Calculations on antiperovskite Mn4N with GGA-PBE yield a maximum magnetic moment on an individual atom of 3.13 μ_B, a saturation magnetisation μ_0M_s of 0.37 T, an abs(P(E_F)) of 53 % and an energy by which FM order is favored over the best competing order of -19 meV per magnetic atom. Measurements on it find an ordered moment of 3.85 μB (perovskite type, for Mn, Mn(e) site, antiparallel to Mn(f)) and a saturation magnetisation of 0.23 T (cubic, 298 K).
With BEEF-vdW, we obtain for Pt2AgAu (R-3m) (compare: mixture) a DFT formation energy E_form (BEEF-vdW) of -0.009 eV atom⁻¹, a σ(ΔE_f) over the BEEF-vdW ensemble of 0.037 eV atom⁻¹, a spread in the energy relative to the mixture of competing phases of 22 meV/atom and a share of ensemble functionals that energetically favor it over the mixture of competing phases of 16 %.
With r2SCAN+U, we obtain for MoO4Sr2 (I4/mmm) a theoretical density of 5.50 g/cm³ and a signed distance to the hull of all other phases (positive above) of -2 meV/atom.
With r²SCAN, we obtain for Al2BeO4 (Fd-3m) a calculated minimum direct band gap of 7.67 eV. In the lab, Al2BeO4 (Pnma) shows a band gap of 9.0 eV (single crystal, 300 K, estimate from VUV reflection and luminescence excitation spectra).
Calculations on LiO4V3 (P-1) with r²SCAN yield an average volume per atom of 9.2 A^3/atom.
With r²SCAN, we obtain for LiMn3NaS4 (Fmm2) a heat of formation of -1.21 eV atom⁻¹.
With r2SCAN+rVV10, we obtain for Bi6Br8Mg3Te2 (P-1) a signed distance to the hull of all other phases (positive above) of 57 meV/atom.
Calculations on BLiO4Si (I-4) with GGA-PBE yield an average volume per atom of 9.7 A^3/atom. Experiment gives it a volume of 9.29 Å³/atom (diffraction).
Calculations on SrAg2Si2 (I4/mmm) with r²SCAN yield an average volume per atom of 20.2 A^3/atom. Experimentally, it has a volume of 20.11 Å³/atom (diffraction).
Calculations on SrWO4 (I41/amd) with r²SCAN yield a theoretical density of 5.49 g/cm³, a signed distance to the hull of all other phases (positive above) of 49 meV/atom and a cohesive energy of 6.36 eV atom⁻¹. In the lab, SrWO4 (tetragonal, I41/a) shows a density of 6.372 g/cm³ (X-ray).
With GGA-PBE, we obtain for MoTiV (I4mm) a theoretical density of 7.04 g/cm³, a signed distance to the hull of all other phases (positive above) of 11 meV/atom, a cohesive energy of 5.72 eV atom⁻¹ and a density of states at the Fermi energy of 1.55 per eV per atom.
With r2SCAN+rVV10, we obtain for Br6CrW (P-31m) a theoretical density of 5.28 g/cm³ and a cohesive energy of 3.37 eV atom⁻¹.
Calculations on Pb2PtTeO6 (R3) with HSE yield a calculated minimum direct band gap of 0.90 eV.
With r²SCAN, we obtain for CoNi2Sc (P63/mmc) an average volume per atom of 12.6 A^3/atom.
With r2SCAN+rVV10, we obtain for Ga3SrTe4 (R-3m) a theoretical density of 5.03 g/cm³, a signed distance to the hull of all other phases (positive above) of 45 meV/atom and a cohesive energy of 3.41 eV atom⁻¹.
Calculations on 2H-AgGaO2 with HSE yield a net magnetization of 0.00 Bohr magnetons per atom.
Calculations on Ca5O9V4 (C2/m) with GGA-PBEsol yield a maximum magnetic moment on an individual atom of 1.90 μ_B, a saturation magnetisation μ_0M_s of 0.00 T and an energy by which FM order is favored over the best competing order of -280 meV per magnetic atom.
With r2SCAN+U, we obtain for MnPtF6 (R-3) a calculated minimum direct band gap of 2.31 eV.
Calculations on Ag2Br6Pd (Fddd) with r²SCAN yield an average volume per atom of 27.2 A^3/atom.
With r2SCAN+rVV10, we obtain for FN3TeZr3 (Cmcm) a theoretical density of 6.00 g/cm³, a signed distance to the hull of all other phases (positive above) of 53 meV/atom and a cohesive energy of 6.56 eV atom⁻¹.
With r2SCAN+U, we obtain for crednerite (CuMnO2) a net magnetization of 0.00 Bohr magnetons per atom.
With GGA-PBE, we obtain for Co2HO6Sn (Cm) an average volume per atom of 10.9 A^3/atom.
With r²SCAN, we obtain for GdNiPb (P-62m) a theoretical density of 11.07 g/cm³, a signed distance to the hull of all other phases (positive above) of 13 meV/atom, a cohesive energy of 4.28 eV atom⁻¹ and a density of states at the Fermi energy of 0.39 per eV per atom.
With r2SCAN+D4, we obtain for Li2Ga2Te3 (C2/m) an average volume per atom of 26.4 A^3/atom.